Simulation summary

Q: What does r2SCAN give for hexagonal CuReN2 (space group P6_3/mmc, No. 194)?
A: The G is 116 GPa and the Young modulus is 306 GPa.

Q: What does r2SCAN+rVV10 give for tetragonal InGe2As (space group I-42d, No. 122)?
A: The G is 34 GPa and the Young modulus is 86 GPa.

Q: What does r2SCAN give for tetragonal LaCuAl3 (space group I4mm, No. 107)?
A: The G is 58 GPa and the Young modulus is 141 GPa.

Task: estimate the r2SCAN+rVV10 result for B2S2O9 (space group C2).
Answer: G 42 GPa and Young modulus 94 GPa

Task: estimate the r2SCAN result for monoclinic V3SnSb2 (space group P2_1/m, No. 11).
Answer: G 42 GPa and Young modulus 109 GPa

Q: What does r2SCAN+rVV10 give for tetragonal Ca5MnBi2N2 (space group P4/mmm, No. 123)?
A: The G is 51.9 GPa and the Young modulus is 122 GPa.

Task: estimate the r2SCAN result for Ta4Si3 (space group I-43d).
Answer: G 83 GPa and Young modulus 218 GPa

Q: What does r2SCAN+U give for rhombohedral InCrMo2O6 (space group R3, No. 146)?
A: The G is 74 GPa and the Young modulus is 197 GPa.

Q: What does r2SCAN+rVV10 give for Ca2SBr2 (space group Pnma)?
A: The G is 17 GPa and the Young modulus is 44 GPa.

Experiment gives ReB2 (P63/mmc) a shear modulus of 276 GPa (polycrystal, 300 K, resonant ultrasound spectroscopy) and a Young's modulus of 712 GPa (polycrystal, nanoindentation).
Task: estimate the r2SCAN result for hexagonal ReB2 (space group P63/mmc).
Answer: G 291.5 GPa and Young modulus 686 GPa

Task: estimate the r2SCAN+U result for cubic NaBaFe3O6 (space group Ia-3, No. 206).
Answer: G 41 GPa and Young modulus 106 GPa

Q: What does r2SCAN+rVV10 give for orthorhombic MgAl2SiN4 (space group Pmn2_1, No. 31)?
A: The G is 122 GPa and the Young modulus is 305 GPa.

Q: What does r2SCAN give for Be9BO9N (space group Cm)?
A: The G is 179 GPa and the Young modulus is 429 GPa.

Task: estimate the r2SCAN+rVV10 result for orthorhombic K2CaCdSb2 (space group Pmc2_1, No. 26).
Answer: G 17 GPa and Young modulus 43 GPa

Q: What does r2SCAN give for rhombohedral FeWO3F3 (space group R3, No. 146)?
A: The G is 45 GPa and the Young modulus is 89 GPa.

Task: estimate the r2SCAN result for Ag5(HF2)2F8 (space group C2/m).
Answer: G 17 GPa and Young modulus 44 GPa

Task: estimate the PBEsol result for orthorhombic YTiGe (space group Pnma, No. 62).
Answer: G 53 GPa and Young modulus 135 GPa

Q: What does r2SCAN give for orthorhombic Mo2CoNi3Si3 (space group Pnma, No. 62)?
A: The G is 94 GPa and the Young modulus is 247 GPa.

Q: What does r2SCAN+rVV10 give for monoclinic Se2S (space group C2, No. 5)?
A: The G is 10 GPa and the Young modulus is 26 GPa.

Task: estimate the r2SCAN+D4 result for As2Te3 (space group Cmc21).
Answer: G 6 GPa and Young modulus 15 GPa

Task: estimate the r2SCAN+U result for tetragonal GaV2O4 (space group I4_1/amd, No. 141).
Answer: G 77 GPa and Young modulus 206 GPa

Q: What does r2SCAN give for tetragonal Ti4Mn4H (space group I4/mmm, No. 139)?
A: The G is 53 GPa and the Young modulus is 120 GPa.

Task: estimate the r2SCAN result for FeRu (space group Pm-3m).
Answer: G 109 GPa and Young modulus 281 GPa

Q: What does r2SCAN+U give for VSiO3 (space group Cmcm)?
A: The G is 79 GPa and the Young modulus is 209 GPa.

Q: What does r2SCAN+rVV10 give for orthorhombic Ba2Sr4PbSnO2 (space group Cmmm, No. 65)?
A: The G is 35 GPa and the Young modulus is 84 GPa.

Q: What does r2SCAN give for orthorhombic Re3OsN (space group Pmma, No. 51)?
A: The G is 239 GPa and the Young modulus is 601 GPa.

Task: estimate the PBEsol result for Gd4MgMnCr2O12 (space group P-1).
Answer: G 93 GPa and Young modulus 239 GPa

Task: estimate the r2SCAN+rVV10 result for orthorhombic Si3PCl (space group Pmn2_1, No. 31).
Answer: G 17 GPa and Young modulus 43 GPa

Q: What does r2SCAN+U+rVV10 give for triclinic CdMn2UO6 (space group P1, No. 1)?
A: The G is 24 GPa and the Young modulus is 66.2 GPa.

Q: What does r2SCAN+rVV10 give for Ti2Te3 (space group C2/m)?
A: The G is 36 GPa and the Young modulus is 88 GPa.

Task: estimate the r2SCAN result for tetragonal CaCo2P2 (space group P4/nmm, No. 129).
Answer: G 70 GPa and Young modulus 178 GPa

Task: estimate the r2SCAN result for rhombohedral NaSmS2 (space group R-3m, No. 166).
Answer: G 31 GPa and Young modulus 76 GPa